DFT results

According to DFT-PBEsol, GaN5Sc2Y2 in R3m (ε_biax = -2% in the (0001) plane) has an energy relative to the unstrained structure of 13.63 meV/atom and an average of the two in-plane principal stresses (tension taken as positive) of -9.165 GPa. According to HSE06@PBE, GeN4SiSn in Pm (ε_biax = -2.4% in the (100) plane) has a computed band gap of 3.0 eV. At the DFT (LDA) level, Br3Cl3Cs2Pb2 in Cm (ε_biax = +0.8% in the (100) plane) shows a mean atomic volume of 37 Å³ per atom. According to DFT-HSE06, InO3Sc in P63/mmc (with the lattice vectors of InGaO3) has a computed band gap of 4.6 eV. At the PBE+D3(BJ) level, HfS4V in P-6m2 shows a theoretical density of 5.227 g cm⁻³, a mean nearest-neighbour distance of 2.456 angstrom, an a-axis lattice constant of 3.341 angstrom, a c-axis lattice parameter of 11.76 angstrom and an average distance from the Hf site to its 6 nearest neighbors of 2.510 angstrom. At the PBE+D3(BJ) level, Ti2Cl3I3 in Pm (+2.25% uniaxial strain along [010], other dimensions held) shows a max. atomic spin moment ms of 0.000 μ_B, an energy relative to the unstrained structure of 2.164 meV/atom and a σ_uniaxial (tensile > 0) of 1.258 GPa. According to DFT-PBEsol, Hf3Nb3CN5 in P2/m has a density of states within about 0.4 eV of the Fermi energy of 0.343 states/eV per atom. At the DFT-r2SCAN level, IrAgCuIn in Pmmm (-1.5% biaxial strain in the (001) plane) shows a first-shell Ir bond distance (max.) of 2.870 angstrom and an ε⊥ (normal to the (001) plane) of 1.670 %. According to DFT-PBEsol, O5PW in P4/nmm (remark: doubtful) has a density of states within about 0.4 eV of the Fermi energy of 0.375 states/eV per atom. At the DFT-PBEsol level, Ge5Si3 in P3m1 (under uniaxial strain of +2.4% in the [1-100] direction) shows a computed band gap of 0.0 eV. According to DFT-PBEsol, BiO6Pb2Ta in I4/m has a computed band gap of 1.4 eV. At the DFT-PBEsol level, SrCaAl2O6 in P4/mmm shows a density of states within about 0.2 eV of the Fermi energy of 0.644 states/eV per atom. At the DFT-PBEsol level, LaAgO2 in R-3m shows a lowest ω_opt(Γ) (< 0 if imaginary) of 86.81 1/cm, a mean electronic dielectric constant ε∞ of 4.923, an isotropically averaged refractive index n(λ → ∞) of 2.219 and a linear birefringence (e-ray index minus o-ray index) of -0.077. According to RPBE, L10 FeNi in P4/mmm (-2% biaxial strain in the (001) plane) has a density of states within about 0.2 eV of the Fermi energy of 0.593 states/eV per atom, a mean Fermi speed of 4.912 10⁵ m/s, a spin polarization near the Fermi level of -31.92 % and a max. atomic spin moment ms of 2.608 μ_B. Experimentally, unstrained Fe0.5Ni0.5 (alloy, Fm-3m) has an ordered moment of 2.6 μB (for Fe, neutron diffraction and magnetometry). According to DFT-PBEsol, anatase O2Ti (remark: without LO-TO splitting) has a maximum zone-center phonon frequency (no LO-TO splitting) of 622 1/cm. In the lab, it shows a highest zone-centre phonon of 639 cm⁻¹ (anatase, powder, Raman). According to AM05, KO6Sn2Y in Fm-3m (remark: doubtful) has a mh* (harmonic average over directions) of 1.003 m₀. According to revPBE+D3(BJ), AsIn2P in R3m (remark: doubtful: the gap is so narrow that the bands may be inverted) has a mh* (harmonic average over directions) of 0.068 m₀. At the DFT (LDA) level, alpha-cristobalite GeO2 in P41212 (under uniaxial strain of -0.5% in the [110] direction) shows a mean atomic volume of 13 Å³ per atom. Measurements on unstrained GeO2 (P42/mnm) find a volume of 9.23 Å³/atom (diffraction). According to MACE-MPA-0 (machine-learned potential), O6PbSc2Ti in Pmn21 (remark: without LO-TO splitting) has a maximum zone-center phonon frequency (no LO-TO splitting) of 621 1/cm. According to r2SCAN+rVV10, cubic LaAlO3 in Pm-3m (+2.4% biaxial strain in the (001) plane, other dimensions held) (remark: doubtful) has a mh* (harmonic average over directions) of 0.922 m₀. According to PET-OMat-S (machine-learned potential), CoCu2Ni2 in R-3m (ε_biax = -0.5% in the (10-10) plane) has an energy relative to the unstrained structure of 0.540 meV/atom and an average of the two in-plane principal stresses (tension taken as positive) of -1.552 GPa. According to rev-vdW-DF2, Si3C2Sn in P3m1 has an a-axis lattice constant of 3.080 angstrom, a c-axis lattice parameter of 11.13 angstrom, a theoretical density of 4.122 g cm⁻³, a mean nearest-neighbour distance of 2.029 angstrom, a shortest C–neighbor distance in the first coordination shell of 1.887 angstrom and a first-shell C bond distance (max.) of 1.900 angstrom. According to PET-OMat-S (machine-learned potential), AuMn2NiSb2 in R3m (remark: without LO-TO splitting) has a maximum zone-center phonon frequency (no LO-TO splitting) of 223 1/cm. According to RPBE, BrILiRb in R3m has an electron effective mass m* of 0.37 m₀. At the GW (G0W0 from PBEsol) level, CGe in P63mc (with the lattice vectors of SiC) shows a computed band gap of 3.1 eV. According to DFT-PBE, Be5Fe2Al4 in C2/m (-1.2% biaxial strain in the (001) plane) has a first-shell Al bond distance (max.) of 2.979 angstrom and an ε⊥ (normal to the (001) plane) of 0.563 %. According to DFT-PBE, SeSn in Pm-3m has a mean atomic volume of 25 Å³ per atom. Measurements on SeSn (Fm-3m) find a volume of 27.27 Å³/atom (diffraction). According to DFT (LDA), a sheet of TeMoO6 (remark: doubtful) has a mean nearest-neighbour distance of 1.828 angstrom, a thickness between the outermost atoms of 6.356 angstrom, an a-axis lattice constant of 3.728 angstrom and an average distance from the Te site to its 5 nearest neighbors of 1.918 angstrom. At the PET-OMat-S (machine-learned potential) level, In4Se3S in Pm-3m (-1.5% uniaxial strain along [111]) (remark: without LO-TO splitting) shows a maximum zone-center phonon frequency (no LO-TO splitting) of 134 1/cm. At the DFT-PBE level, TaMo in Cmmm shows a formation enthalpy of -0.1 eV atom⁻¹. According to AM05, Fe4N in P-43m has a net magnetic moment μ of 1.7 μB/atom. Measurements on Fe4N (γ', Pm-3m) find a saturation moment per atom of 1.8 μB (0 K). According to DFT-PBE, MoS8V2W in P3m1 has a density of states within about 0.4 eV of the Fermi energy of 0.270 states/eV per atom, a spin polarization near the Fermi level of -18.27 % and a max. atomic spin moment ms of 0.730 μ_B.